Computed values

Formula & Symmetry & System & Functional & Remark & Volume per atom [Å³/atom] & measured \\
\hline
GaMnNb & P63/mmc, #194 & - & MACE-MPA-0 (machine-learned potential) & - & 15.2 & - \\
SnHf4S4Se6 & P3m1, #156 & ε_[1-100] = +1%, uniaxial & r2SCAN+rVV10 & - & 24.4 & - \\
TaGaSrO5 & C2/c, #15 & ε_[010] = -0.75%, uniaxial & PBEsol & - & 13.6 & - \\
SnCdPb2Te4 & F222, #22 & - & PBEsol & doubtful: it relaxed to a cell whose proportions differ from the given one's by over 8% & 31.2 & - \\
Al3Au3Zr2Sc & Amm2, #38 & - & LDA & - & 17.7 & - \\
Mg2HgZnS4 & Cm & +1.5% biaxial strain in the (010) plane & r²SCAN & - & 22.9 & - \\
Ni2Ru2MoTaSi6 & Cm, #8 & ε_[001] = +2%, uniaxial & PET-OMAD-S (machine-learned potential) & - & 14.7 & - \\
SnTe2 & P63mc & - & r2SCAN+D3(BJ) & doubtful & 31.7 & - \\
Ba3OS2 & P-3m1, #164 & ordering with P-3m1 symmetry, 33% of pairs unlike & PBEsol & - & 27.6 & - \\
Cu4Pt3 & R3m, #160 & +3% equibiaxial strain in (10-10) & EAM (force field) & - & 13.4 & - \\
AlIrNbLi & F-43m, #216 & - & r²SCAN & - & 14.5 & - \\
RhNi3Cu4 & I4/mmm & at 20 GPa & r²SCAN & - & 10.5 & - \\
Al4Ni & P3121, #152 & - & HSE06 & - & 15.6 & - \\
CoUBa2O6 & Fm-3m, #225 & - & PBEsol & - & 14.1 & - \\
Cd3HgS4 & Amm2 & +0.75% biaxial strain in the (010) plane & r²SCAN & - & 27.1 & - \\
PtFeSc4 & P4/mmm, #123 & - & BEEF-vdW & - & 19.8 & - \\
Co2Se3 (dicobalt triselenide) & P21/m, #11 & - & r²SCAN & - & 17.3 & - \\
La2MgSiO6 & R-3, #148 & - & r²SCAN & - & 11.0 & - \\
Al7NSb6 & I-4m2, #119 & - & r²SCAN & - & 25.7 & - \\
In2K2S3Te & C2, #5 & -1% equibiaxial strain in (010) & r²SCAN & - & 31.5 & - \\
Zn3GeS4 & Pmm2, #25 & - & SevenNet-l3i5 (machine-learned potential) & - & 22.1 & - \\
PbSrBaF6 & Imm2, #44 & ε_[100] = -2%, uniaxial & PET-OMat-S (machine-learned potential) & - & 18.3 & - \\
YGeTaO6 & P-31c, #163 & - & SCAN+rVV10 & - & 12.0 & - \\
R-Nb2O5 & C2/m & - & AM05 & - & 13.9 & volume = 14.64 Å³/atom (diffraction) \\